Simulation summary

With DFT-LDA, we obtain for 21R-SiC in R3m (biaxial ε∥ = +0.5%, (11-20) plane) a volume of 10 Å³/atom. As measured, unstrained SiC (P3m1) has a volume of 10.33 Å³/atom (diffraction).
Calculations on LiAlBiNbO6 in Pm with DFT (PBEsol) yield a volume of 12 Å³/atom.
With DFT (PBEsol), we obtain for CdZnSe2 in P3m1 a volume of 25 Å³/atom.
With DFT (PBE), we obtain for KF in Fm-3m (under 12 GPa) a volume of 16 Å³/atom. Measurements on KF (Fm-3m) at ambient pressure find a volume of 19.11 Å³/atom (diffraction).
Calculations on SnGeO4 in Cmmm (-0.75% biaxial strain in the (001) plane) with DFT (PBEsol) yield a volume of 11 Å³/atom.
With r2SCAN+rVV10, we obtain for TaMo3N2 in C2/m a volume of 12 Å³/atom.
Calculations on ordered RuGe0.25Sn0.75 in R3 with PET-MAD-S 1.6 (machine-learned potential) yield a volume of 17 Å³/atom.
Calculations on Sb2Te3 in R-3m with PET-MAD-S 1.6+D3(BJ) (machine-learned potential) yield a volume of 33 Å³/atom. Experiment gives Sb2Te3 (R-3m) a volume of 31.97 Å³/atom (302 K, diffraction).
Calculations on Ba2SbNbO6 in P4/mmm with SCAN yield a volume of 15 Å³/atom.
With PET-OMat-S (machine-learned potential), we obtain for ZrN in P63/mmc a volume of 12 Å³/atom. In the lab, ZrN (Fm-3m) shows a volume of 11.99 Å³/atom (diffraction).
With DFT (r2SCAN), we obtain for CuZnO2 in P3m1 a volume of 12 Å³/atom.
With CHGNet 0.3.0 (machine-learned potential), we obtain for FeNiO2 in C2/m (remark: doubtful: it relaxed to a cell whose proportions differ from the given one's by over 8%) a volume of 10 Å³/atom.
With PET-MAD-S 1.6+D3(BJ) (machine-learned potential), we obtain for SbBr3 in C2/m a volume of 33 Å³/atom. As measured, SbBr3 (P212121) has a volume of 34.39 Å³/atom (diffraction).
Calculations on NbP in Fm-3m with DFT (PBEsol) yield a volume of 16 Å³/atom.
With DFT (PBEsol), we obtain for ordered Ba0.5Sr0.5Zr0.5Ti0.5O3 in Pmm2 a volume of 13 Å³/atom.
With DFT (PBEsol), we obtain for Ba3ZrSn2O9 in P-3m1 a volume of 14 Å³/atom.
With GFN1-xTB (tight binding), we obtain for ZrNb7 in P2/m (-2.25% biaxial strain in the (100) plane) (remark: doubtful: the cell isn't fully relaxed) a volume of 20 Å³/atom.
With PET-OMat-S (machine-learned potential), we obtain for ordered In0.5Ga0.5Sb0.25As0.75 in Pm a volume of 28 Å³/atom.
Calculations on tetragonal PbSnF4 with r2SCAN+rVV10 yield a volume of 16 Å³/atom.
Calculations on La2FeCoO6 in P-1 (+3% uniaxial strain along [100]) with DFT (PBEsol) yield a volume of 11 Å³/atom.
Calculations on A15 V3Pb with MACE-MPA-0 (machine-learned potential) yield a volume of 16 Å³/atom. Experimentally, V3Pb (Pm-3n) has a volume of 15.04 Å³/atom (diffraction).
With rev-vdW-DF2, we obtain for Na2PtO2 in Immm (+1% [001] uniaxial strain) a volume of 14 Å³/atom. As measured, unstrained Na2PtO2 (Immm) has a volume of 13.71 Å³/atom (diffraction).
With EAM (force field), we obtain for NiFe in Fmmm (-1% [100] uniaxial strain) a volume of 11 Å³/atom. Measurements on unstrained NiFe (P4/mmm) find a volume of 11.49 Å³/atom (diffraction).
Calculations on Fe3CoPdNi7 in Pmm2 (biaxial ε∥ = -0.75%, (001) plane) with PET-OMat-S (machine-learned potential) yield a volume of 11 Å³/atom.
Calculations on cubic diamond (C) (biaxial ε∥ = +2%, (001) plane) with DFT (r2SCAN) yield a volume of 6 Å³/atom. As measured, unstrained C (Fd-3m) has a volume of 5.67 Å³/atom (323 K, diffraction).
Calculations on Hf2ZrVO8 in Cmmm (-3.6% biaxial strain in the (001) plane) with DFT (PBEsol) yield a volume of 11 Å³/atom.
Calculations on ordered Sc0.5Al0.5N in P3m1 (under 16 GPa) with SevenNet-0 (machine-learned potential) yield a volume of 11 Å³/atom.
Calculations on ordered PbHf0.5Ti0.5O3 in Pmm2 (biaxial ε∥ = +1%, (001) plane) with DFT (PBE) yield a volume of 14 Å³/atom.
Calculations on Au2ZnSiS4 in I-42m (under 4 GPa) with PET-OMAD-S (machine-learned potential) yield a volume of 19 Å³/atom.
Calculations on Ba2LaLi3O7 in Pmmm with vdW-DF2 yield a volume of 15 Å³/atom.
Calculations on 1T-SnS2 (+2% [1-100] uniaxial strain) with PBEsol+D3 yield a volume of 22 Å³/atom.
Calculations on ordered ZrW0.5Mo0.5S4 in Pm (biaxial ε∥ = +2%, (001) plane) with PBE+D3(BJ) yield a volume of 20 Å³/atom.